DFT results

α-quartz GeO2 in P3121 by r2SCAN+rVV10 => average volume per atom 13 A^3/atom [measured: volume 13.53 Å³/atom (diffraction)]
cubic FeBaO₃ in Pm3̄m by r2SCAN meta-GGA => average volume per atom 12 A^3/atom [measured: FeBaO3 (R3m): volume 13.08 Å³/atom (293 K, diffraction)]
SnAg₂Ba₂ in C2/c by r2SCAN meta-GGA => average volume per atom 31 A^3/atom
In₅CdS₈ in F4̄3m by r2SCAN meta-GGA => average volume per atom 24 A^3/atom
In3AlP4 in P-43m by HSE06 hybrid DFT => average volume per atom 24 A^3/atom
Cu₂Ni₃Ca in P6/mmm by revTPSS => average volume per atom 14 A^3/atom
As₂TeSe₂ in C2/m by r2SCAN+rVV10 => average volume per atom 26 A^3/atom
IrMgY₄ in F4̄3m by r2SCAN meta-GGA => average volume per atom 27 A^3/atom
BiTa7O19 in P-6c2 by r2SCAN+rVV10 => average volume per atom 12 A^3/atom [measured: volume 12.43 Å³/atom (diffraction)]
β-hafnium oxide phosphate by r2SCAN meta-GGA => average volume per atom 13 A^3/atom
CaFe2O4-type strontium scandate by r2SCAN meta-GGA => average volume per atom 12 A^3/atom
C₆O₃N₆ in P2₁ by r2SCAN+rVV10 => average volume per atom 13 A^3/atom
Y2MgN in Cmcm, no spin by r2SCAN meta-GGA => average volume per atom 21 A^3/atom
PbZn₂SiP₄ in I4̄ by r2SCAN meta-GGA => average volume per atom 21 A^3/atom
MgLi₂Si in P4̄3m by HSE06 hybrid DFT => average volume per atom 16 A^3/atom
RhHf₃O in Cmcm by r2SCAN meta-GGA => average volume per atom 16 A^3/atom
Nb₁₀Sr₂₂O₄₇ in P1 by r2SCANh => average volume per atom 15 A^3/atom
Fe₄NiLi₃O₈ in P1 by r2SCAN+U => average volume per atom 9 A^3/atom
InMg₂N in P6₃/mmc by r2SCAN meta-GGA => average volume per atom 17 A^3/atom
Sr3Ga4 in Immm by r2SCAN meta-GGA => average volume per atom 29 A^3/atom
Ag2InGaS4 in I-4 by HSE06+D3 => average volume per atom 22 A^3/atom
GaNaTe₂ in I4/mcm by r2SCAN+rVV10 => average volume per atom 28 A^3/atom
MnAl12 in Im-3 by r2SCAN meta-GGA => average volume per atom 16 A^3/atom
NdCr₃B₄O₁₂ in R32 by r2SCAN+U => average volume per atom 10 A^3/atom